{"formula": "cesium sodium aluminum hydride (Cs₂NaAlH₆)", "sg": "Fm3̄m", "xc": "DFT (LDA)", "formation energy [eV atom⁻¹]": -0.4}
{"formula": "La6Sb2BiAs3", "sg": "C2", "xc": "DFT (r2SCAN)", "average bond length from As to its 6 closest atoms [angstrom]": 3.151, "average bond length from Bi to its 6 closest atoms [angstrom]": 3.275}
{"formula": "Ta5VC3", "sg": "P3m1", "xc": "DFT (PBEsol)", "compression modulus [GPa]": 263}
{"formula": "Ti3SnO8", "sg": "C222", "xc": "SCAN+rVV10", "TiO₂–SnO₂ mixing energy (I41/amd endmembers as reference) [meV atom⁻¹]": 21.39}
{"formula": "CaVO₂H", "sg": "P4/mmm", "xc": "r2SCAN+rVV10", "remark": "not the ground state; doubtful", "formation energy [eV atom⁻¹]": -2.2}
{"formula": "TaV₂W₃ intermetallic", "sg": "Amm2", "xc": "PET-OMAD-S (machine-learned potential)", "cell volume per atom [Å³/atom]": 15}
{"formula": "SrCdC₂N₄", "sg": "Cmcm", "xc": "DFT (PBEsol)", "directional harmonic mean hole mass ⟨1/mh*⟩⁻¹ [m_e]": 1.801, "highest Gamma-point phonon wavenumber of the calculated cell [cm⁻¹]": 2201}
{"formula": "scandium yttrium tantalum oxide (ScYTa₂O₈)", "sg": "P2", "xc": "DFT (r2SCAN)", "remark": "without LO-TO splitting", "highest phonon wavenumber at q = 0 (without LO–TO splitting) [cm⁻¹]": 823}
{"formula": "silver tantalum selenide (Ag₃TaSe₄)", "sg": "P4̄3m", "xc": "optB88-vdW", "formation energy [eV atom⁻¹]": -0.4}
{"formula": "TaVCSe₂", "sg": "P3m1", "xc": "r2SCAN+rVV10", "cell volume per atom [Å³/atom]": 16}
{"formula": "CaV2O6", "sg": "C2/m", "xc": "DFT (LDA)", "calculated VBM–CBM gap [eV]": 2.7}
{"formula": "SnSiS₂Se₂", "sg": "C2", "xc": "DFT (PBEsol)", "compression modulus [GPa]": 18}
{"formula": "KIBr2", "sg": "P63/mmc", "xc": "DFT (r2SCAN)", "formation energy [eV atom⁻¹]": -1.2}
{"formula": "V₂AlZn₅ intermetallic", "sg": "C222", "xc": "v2-sregTM", "total magnetic moment per atom [Bohr magnetons per atom]": 0.6}
{"formula": "Si₃CSn₂", "sg": "Imm2", "case": "-0.75% (100) biaxial strain", "xc": "PET-OMAD-S (machine-learned potential)", "lowest optical phonon frequency at Γ (imaginary shown as negative) [cm⁻¹]": 53.41}
{"formula": "beryllium magnesium telluride (BeMg₃Te₄)", "sg": "Cm", "case": "-1% [010] uniaxial strain", "xc": "DFT (PBEsol)", "remark": "without LO-TO splitting", "highest phonon wavenumber at q = 0 (without LO–TO splitting) [cm⁻¹]": 438}
{"formula": "YMo5", "sg": "P4/mmm", "xc": "DFT (PBEsol)", "calculated VBM–CBM gap [eV]": 0.0}
{"formula": "Rb₂KTeH", "sg": "P4/mmm", "xc": "SevenNet-l3i5 (machine-learned potential)", "compression modulus [GPa]": 21}
{"formula": "H", "sg": "P6₃/mmc", "case": "under an applied pressure of 2 GPa", "xc": "HSE06+D3", "remark": "doubtful: two programs disagree under rVV10", "calculated lowest direct bandgap [eV]": 9.324, "lab value": "H2 (solid, P63/mmc) at ambient pressure: band gap 15.0 eV (solid molecular hydrogen)"}
{"formula": "cobalt aluminum silicide (Co₄Al₃Si)", "sg": "Im3̄m", "xc": "LDA (VWN)", "mean density of states in a window of roughly ±0.4 eV centred on EF [states/eV per atom]": 0.592, "spin polarization near the Fermi level [%]": 13.95, "maximum site-projected spin moment [μB]": 0.274}
{"formula": "barium palladium zinc silicide (BaPdZn₂Si)", "sg": "I4mm", "case": "[110], [001] shear strain component = +3%", "xc": "DFT (PBEsol)", "remark": "without LO-TO splitting", "highest phonon wavenumber at q = 0 (without LO–TO splitting) [cm⁻¹]": 285}
{"formula": "TaZn₇ intermetallic", "sg": "Fm3̄m", "xc": "rSCAN", "mean density of states in a window of roughly ±0.2 eV centred on EF [states/eV per atom]": 0.257}
{"formula": "L12 ZrRh₃", "case": "+3.6% (111) biaxial strain", "xc": "hybrid DFT (HSE06)", "cell volume per atom [Å³/atom]": 16, "lab value": "unstrained ZrRh3 (Pm-3m): volume 15.06 Å³/atom (diffraction)"}
{"formula": "Si₆CSn₃Ge₂", "sg": "C2", "xc": "hybrid DFT (HSE06)", "cell volume per atom [Å³/atom]": 22}
{"formula": "yttrium titanium niobium germanide (Y₂TiNbGe₂)", "sg": "P4̄m2", "xc": "PET-OMat-S (machine-learned potential)", "formation energy [eV atom⁻¹]": -0.7}
{"formula": "terbium ruthenium boride (TbRu₂B₂)", "sg": "I4/mmm", "xc": "DFT (LDA)", "mean density of states in a window of roughly ±0.2 eV centred on EF [states/eV per atom]": 6.616, "maximum site-projected spin moment [μB]": 0.000}
{"formula": "InAl3As4", "sg": "Amm2", "xc": "BEEF-vdW", "calculated VBM–CBM gap [eV]": 1.0}
{"formula": "ordered Sr₀.₂₅Ca₀.₇₅S", "sg": "P4/mmm", "case": "+1.5% uniaxial deformation along [110], cell otherwise fixed", "xc": "DFT (PBEsol)", "strain energy Es [meV atom⁻¹]": 2.062, "stress along the uniaxial loading direction (positive for tension) [GPa]": 1.816}
{"formula": "Al₄NP₃", "sg": "Amm2", "case": "under an applied pressure of 4 GPa", "xc": "DFT (PBEsol)", "cell volume per atom [Å³/atom]": 17}
{"formula": "Ag8SeF6", "sg": "R-3", "xc": "DFT (PBEsol)", "cell volume per atom [Å³/atom]": 15}
{"formula": "InSbS₃", "sg": "C2/m", "case": "-0.5% (100) biaxial strain", "xc": "r2SCAN+rVV10", "calculated VBM–CBM gap [eV]": 1.3}
{"formula": "PdPtAuCu₂ intermetallic", "sg": "Cm", "case": "under an applied pressure of 10 GPa", "xc": "EAM (force field)", "cell volume per atom [Å³/atom]": 13}